Computed values

tetragonal Bi₂MoO₆ in P4₂/mnm, tetragonal, Ti-for-Bi substitution, 1 in 8 by r²SCAN (remark: doubtful: the moment doesn't fit the electron count, so bands are partly filled on this k-mesh) -> calculated max. energy gap near EF 1.126 eV, calculated gap between the highest occupied and lowest unoccupied levels 0.000 eV; vs experiment: undoped Bi2MoO6 (Pca21): optical gap 2.72 eV (direct transition assumed, diffuse reflectance Tauc plot)
triclinic Pb₂STe in P1̄, triclinic, neutral Pb vacancy (next to 3 S and 3 Te), 32-atom cell by r²SCAN -> calculated max. energy gap near EF 1.110 eV, calculated gap between the highest occupied and lowest unoccupied levels 0.000 eV
monoclinic Cd₄PbS₃Se₂ in C2/m, monoclinic by HSE06 -> calculated max. energy gap near EF 1.029 eV, calculated gap between the highest occupied and lowest unoccupied levels 1.029 eV
rhombohedral Al₆C₃N₂ in R3̄m, rhombohedral, P-for-C substitution (4-fold site), 1 in 12 by r²SCAN (remark: doubtful) -> calculated max. energy gap near EF 0.405 eV
monoclinic Al₂Ga₃InP₆ in C2, monoclinic by r²SCAN -> calculated max. energy gap near EF 1.886 eV, calculated gap between the highest occupied and lowest unoccupied levels 1.886 eV
hexagonal MoTe₆W₂ in P6̄m2, hexagonal, Cr-for-Mo substitution, 1 in 4 by r2SCAN+rVV10 -> calculated max. energy gap near EF 0.683 eV, calculated gap between the highest occupied and lowest unoccupied levels 0.683 eV
SrTiO3 in R-3c, La substituting for Sr, 1 in 8 by MGGAC -> calculated max. energy gap near EF 2.896 eV, calculated gap between the highest occupied and lowest unoccupied levels 0.000 eV; vs experiment: undoped SrTiO3 (perovskite): band gap 3.2 eV (indirect, approximate)
monoclinic S₅Te₃Zn₈ in Cm, monoclinic, neutral S vacancy (site 4 of 5), 32-atom cell by HSE06 -> calculated max. energy gap near EF 1.765 eV, calculated gap between the highest occupied and lowest unoccupied levels 1.765 eV
monoclinic PZO in P2₁/c, monoclinic, neutral native O interstitial, 40-atom cell by HISS -> calculated max. energy gap near EF 3.236 eV, calculated gap between the highest occupied and lowest unoccupied levels 3.236 eV
orthorhombic In₃N₆Sc₂Y in Pmm2, orthorhombic, Zn-for-In substitution (site 1 of 3), 1 in 6 by HSE06 -> calculated max. energy gap near EF 2.308 eV, calculated gap between the highest occupied and lowest unoccupied levels 0.000 eV
Cd2HgZnTe4 in Amm2 by GGA-PBEsol -> calculated max. energy gap near EF 0.273 eV, calculated gap between the highest occupied and lowest unoccupied levels 0.273 eV
trigonal AsBaO₆V in P312, trigonal, neutral native As interstitial, 27-atom cell by HSE06 -> calculated max. energy gap near EF 2.692 eV, calculated gap between the highest occupied and lowest unoccupied levels 2.692 eV, total magnetic moment per cell 3 Bohr magnetons, largest local spin magnetic moment μ_spin 0.825 Bohr magnetons
monoclinic AlIn₃N₆Sc₂ in Cm, monoclinic, neutral native N interstitial, 24-atom cell by N12-SX -> calculated max. energy gap near EF 1.282 eV, calculated gap between the highest occupied and lowest unoccupied levels 1.282 eV, total magnetic moment per cell 0.998 Bohr magnetons, largest local spin magnetic moment μ_spin 0.280 Bohr magnetons
orthorhombic HgMgSe₂ in Pmn2₁, orthorhombic, neutral Mg vacancy, 32-atom cell by HSE06 -> calculated max. energy gap near EF 1.398 eV, calculated gap between the highest occupied and lowest unoccupied levels 0.000 eV
α-arsenic tritelluride, Be-for-Te substitution (site 2 of 3), 1 in 18 by HSE06+D3(BJ) -> calculated max. energy gap near EF 0.660 eV, calculated gap between the highest occupied and lowest unoccupied levels 0.660 eV; vs experiment: undoped As2Te3 (monoclinic, C2/m): band gap 1.0 eV (0 K)
trigonal Cl₆CrCsV in P312, trigonal by HISS (remark: doubtful) -> calculated max. energy gap near EF 2.812 eV
Pb6SSe3Te2 in C2/m by B3LYP -> calculated max. energy gap near EF 1.531 eV, calculated gap between the highest occupied and lowest unoccupied levels 1.531 eV
orthorhombic NbO₅V in Pmn2₁, orthorhombic, Mo-for-Nb substitution, 25% Mo by HSE06 -> calculated max. energy gap near EF 2.216 eV, calculated gap between the highest occupied and lowest unoccupied levels 2.216 eV, total magnetic moment per cell 1 Bohr magnetons
ZnCr2SnO6 in R3, neutral Cr vacancy (site 2 of 2), 40-atom cell by r²SCAN (remark: doubtful) -> calculated max. energy gap near EF 1.190 eV
rhombohedral yttrium orthoaluminate in R3̄c, rhombohedral, neutral Al vacancy, 40-atom cell by GGA-PBEsol (remark: doubtful: the moment doesn't fit the electron count, so bands are partly filled on this k-mesh) -> calculated max. energy gap near EF 5.073 eV, calculated gap between the highest occupied and lowest unoccupied levels 0.000 eV
trigonal Al₄As₃Ga₂P₃ in P3m1, trigonal, Zn-for-Ga substitution (site 1 of 2), 1 in 8 by GGA-PBEsol -> calculated max. energy gap near EF 0.989 eV, calculated gap between the highest occupied and lowest unoccupied levels 0.000 eV
stannite Cu2CdGeSe4 in I-42m by mBJ (remark: doubtful) -> calculated max. energy gap near EF 0.518 eV; vs experiment: band gap 1.14 eV (powder, external quantum efficiency edge)
BaTa2O6 in C2/m, Mo substituting for Ta, 1 in 12 by HSE06 -> calculated max. energy gap near EF 2.304 eV, calculated gap between the highest occupied and lowest unoccupied levels 2.304 eV, total magnetic moment per cell 1 Bohr magnetons; vs experiment: undoped BaTa2O6 (orthorhombic): band gap 4.1 eV
ZnPS3, neutral P vacancy in a sheet, 30-atom cell by HISS (remark: doubtful) -> calculated max. energy gap near EF 1.585 eV